Simulation summary

Mg2RuO4 (P4122, no. 91) by r2SCAN => bulk elastic modulus 163 GPa
SmGdCrNiSi4 (Pmmn, no. 59) by r2SCAN => bulk elastic modulus 110 GPa
MgMn2Se3 (P63/mcm, no. 193) by r2SCAN => bulk elastic modulus 69 GPa
ZrTi2Fe2Rh3Sn3 (Imm2, no. 44) by r2SCAN => bulk elastic modulus 152 GPa
Ca2VWO6 (P21/c) by r2SCAN+U => bulk elastic modulus 177 GPa
Cd3ZnCr8S16 (P63mc, no. 186) by r2SCAN => bulk elastic modulus 89 GPa
MgFe3Cu2Al4 (P4/mmm, no. 123) by r2SCAN+rVV10 => bulk elastic modulus 110 GPa
Be2Al6O11 (P-1) by r2SCAN => bulk elastic modulus 223 GPa
tetragonal spinel CuCr2O4 by r2SCAN+U => bulk elastic modulus 188 GPa; vs experiment: bulk modulus = 152 GPa (powder, 300 K, diamond-cell X-ray diffraction in helium)
CrP (Pnma, no. 62) by r2SCAN => bulk elastic modulus 87 GPa
RaOs2O6 (P-31m, no. 162) by r2SCAN => bulk elastic modulus 99 GPa
Ti4O5 (I4/m, no. 87) by r2SCAN+U => bulk elastic modulus 180 GPa
Co2BeB (P-6m2, no. 187) by r2SCAN => bulk elastic modulus 200 GPa
PtTe (R-3m, no. 166) by r2SCAN => bulk elastic modulus 41 GPa
LTT Pr2NiO4 by r2SCAN+U => bulk elastic modulus 142 GPa
RhTi4N3 (P63/mmc, no. 194) by PBEsol => bulk elastic modulus 256 GPa
Mn2IrGe (P4/mmm, no. 123) by r2SCAN => bulk elastic modulus 160 GPa
Sr3Er2Ru12O36 (R-3m, no. 166) by r2SCAN => bulk elastic modulus 112 GPa
V2O5 (P4/nmm, no. 129) by r2SCAN+rVV10 => bulk elastic modulus 63 GPa; vs experiment: V2O5 (Pmmn): bulk modulus = 50 GPa
Fe2W3O12 (Pc, no. 7) by r2SCAN+U => bulk elastic modulus 27 GPa
MnCo4Ru2B5 (P-3m1, no. 164) by r2SCAN => bulk elastic modulus 215 GPa
Mg2CdTe3 (Cc) by r2SCAN+rVV10 => bulk elastic modulus 40 GPa
K2CuMn2(SH)S3 (Aem2) by r2SCAN => bulk elastic modulus 29 GPa
MnIr4Ga (P-6m2) by r2SCAN => bulk elastic modulus 269 GPa
CoF4 (P21/c, no. 14) by r2SCAN+U => bulk elastic modulus 20 GPa
MnFeSbO6 (P21/c, no. 14) by r2SCAN+U => bulk elastic modulus 202 GPa
CuTcO3 (Cc) by r2SCAN+U => bulk elastic modulus 211 GPa
HoOBr (R-3m, no. 166) by r2SCAN+rVV10 => bulk elastic modulus 44 GPa
TiVMn4Al2 (P4/mmm, no. 123) by r2SCAN => bulk elastic modulus 85 GPa
CuMg2InSe4 (Cm, no. 8) by r2SCAN+rVV10 => bulk elastic modulus 55 GPa
HfTi2Ni9 (P63/mmc) by r2SCAN => bulk elastic modulus 208 GPa
TiMn2GeC (Cmcm, no. 63) by r2SCAN => bulk elastic modulus 136 GPa